DFT results

Co1 Ir2 Ni5 Si8 (Pm), (001) in-plane biaxial strain of +4.5% by DFT (PBE) -> longest Si–X distance (X = first-shell neighbor) 2.862 Å, ε_⊥ (normal to the (001) plane) -4.429 %
ordered Ge1.5Si1.5N4 (Pm), at a pressure of 4 GPa by DFT (PBEsol) -> V/N 11.2 Å3/atom
Ni2GaAl (P4/mmm), +1% biaxial strain in the (110) plane by PET-MAD-S 1.6 (machine-learned potential) -> V/N 11.9 Å3/atom
RuCoIr2Si8 (P2/m) by DFT-LDA -> average of the 8 shortest interatomic distances from the Ir site 2.441 Å
ordered Sn0.5Si0.125Ge0.375 (P3m1), (0001) in-plane biaxial strain of -1.5% by LAK -> electronic DOS in a window of about ±0.2 eV centered on the Fermi energy 0.093 states/eV per atom
Sr2NF (strontium nitride fluoride) (R-3m) by HSE06@PBE -> calculated bandgap energy 2.46 eV
Al1 Ga2 P3 (I-4m2), at a pressure of 2 GPa by GFN1-xTB (tight binding) -> V/N 21.5 Å3/atom
K2 O6 Sb1 Ta1 (P4/mmm) by DFT (PBEsol) -> V/N 12.6 Å3/atom
Li2 O6 Ti1 W1 (Pmm2) by DFT (PBE) (remark: doubtful) -> electron band mass 0.56 m_0
BN (boron nitride) (P-6m2), initial structure: P-6m2 by rev-vdW-DF2 -> V/N 8.8 Å3/atom; vs expt.: BN (F-43m): volume = 5.91 Å³/atom (diffraction)
Hf1 O6 Sn1 Sr2 (I4/m), (001) in-plane biaxial strain of -1% by DFT (PBEsol) -> V/N 13.2 Å3/atom
antifluorite Mg2Ge (Fm-3m) by DFT (PBEsol) -> V/N 21.5 Å3/atom
ordered In0.6Al0.4As0.4Sb0.6 (Imm2) by DFT (PBE) -> longest As–X distance (X = first-shell neighbor) 2.709 Å
t-hafnia, (001)-plane biaxial strain: -3.6%, cell clamped out of plane by PW91 -> calculated bandgap energy 4.68 eV; vs expt.: unstrained HfO2 (monoclinic, P21/c): band gap = 6.0 eV (approximate)
LaAg2In (Fm-3m) by RPBE -> electronic DOS in a window of about ±0.2 eV centered on the Fermi energy 0.401 states/eV per atom, Fermi velocity averaged over the Fermi surface 6.215 10⁵ m/s
Al5 In1 N6 (P31m), (0001) in-plane biaxial strain of +1.5% by DFT (PBE) -> ε_⊥ (normal to the (0001) plane) -0.850 %